DFT results

Within r2SCAN+U, YFeSc2O6 in Pna21 is found to have a density ρ of 4.40 g/cc and a decomposition energy ΔE_d (compound minus competing phases) of 48 meV atom⁻¹.
Within r2SCAN, Ti2Si5 in P4/mbm is found to have a total magnetic moment per atom of 0.00 Bohr magnetons per atom.
Within r2SCAN+U, SnCu3O5 in C2/c (remark: the magnetic order is undecided) is found to have a total magnetic moment per atom of 0.00 Bohr magnetons per atom.
AlB in P-3m1 was studied in r2SCAN, where its mean atomic volume equals 10.5 Å^3/atom.
Within r2SCAN, ZrScMgN3 in P3m1 is found to have a compression modulus of 191 GPa.
CrCu2O5 in I4_1/a was studied in r2SCAN, where its formation energy from the elements equals -1.22 eV per atom.
NiY2SiO6 in P2_1/c was studied in r2SCAN+U, where its formation energy from the elements equals -3.19 eV per atom.
FeLaN2 in I-42d was studied in HSE06, where its average altermagnetic spin splitting (HSE06) equals 0.069 eV.
Th2TcCo3 in C2/m (compare: mixture) was studied in LDA, where its LDA equilibrium volume equals 15.68 Å^3/atom, its E_form calculated within the LDA equals -0.185 eV per atom and its highest LDA on-site magnetic moment equals 0.18 Bohr magnetons.
Within r2SCAN, Pd5Ag2Si3 in P21/m is found to have a density ρ of 9.30 g/cc, a decomposition energy ΔE_d (compound minus competing phases) of 43 meV atom⁻¹, a cohesive energy (E_coh) of 4.49 eV per atom and an electronic density of states at the Fermi level N(E_F) of 0.17 per eV per atom.
NiFeY5 in Cc (double counting: fixed, bands: pbesol, kelvin: 600) was studied in PBEsol+DMFT at 600 K with a fixed double counting, paramagnetic, where its E_g (DMFT, paramagnetic) equals 0.0 eV, its mass renormalisation factor within DMFT equals 1.10, its γ per formula unit (DMFT) equals 24.3 mJ/(mol K²), its largest long-time local moment (z component, paramagnetic DMFT) equals 0.50 Bohr magnetons and its largest DMFT instantaneous local moment m_inst along the spin quantisation axis equals 1.89 Bohr magnetons.
PtAu2O5 in Pbam (no spin) was studied in r2SCAN, where its formation energy from the elements equals -0.25 eV per atom.
Within r2SCAN0, Ca8La2SmO9 in Cmmm is found to have a density ρ of 4.57 g/cc and a decomposition energy ΔE_d (compound minus competing phases) of 53 meV atom⁻¹.
Sr2DyOsO6 in C2/m was studied in r2SCAN, where its density ρ equals 7.50 g/cc and its decomposition energy ΔE_d (compound minus competing phases) equals -55 meV atom⁻¹.
Within r2SCAN+rVV10, Au4TiLa2O2 in P2_1/m is found to have a total magnetic moment per atom of 0.00 Bohr magnetons per atom.
Mn2CuLiO4 in C2/m was studied in r2SCAN+U, where its density ρ equals 4.89 g/cc and its decomposition energy ΔE_d (compound minus competing phases) equals 10 meV atom⁻¹.
ScTi3O6 in I213 was studied in r2SCAN+U, where its formation energy from the elements equals -3.33 eV per atom.
Within r2SCAN, CdCu2SiTeSe3 in Cm is found to have a shear modulus of elasticity of 25 GPa and an elastic modulus of 67 GPa.
Li26AgBi9 in P31m was studied in r2SCAN+rVV10, where its compression modulus equals 31 GPa.
Within r2SCAN, HfCr2GeSe6 in Fdd2 is found to have a compression modulus of 49 GPa.
NaSbF6 in Ia-3 was studied in r2SCAN, where its mean atomic volume equals 13.6 Å^3/atom. In the lab, NaSbF6 (Fm-3m) shows a volume of 17.13 Å³/atom (diffraction).
IrMnTi2 in Fm-3m (double counting: fixed, bands: r2scan, kelvin: 600) was studied in r2SCAN+DMFT at 600 K with a fixed double counting, paramagnetic, where its E_g (DMFT, paramagnetic) equals 0.0 eV and its mass renormalisation factor within DMFT equals 1.11.
Be2CdO3 in P6_1 was studied in r2SCAN, where its formation energy from the elements equals -2.28 eV per atom.
Within r2SCAN, SrBa2Ge2 in Pm is found to have a formation energy from the elements of -0.66 eV per atom.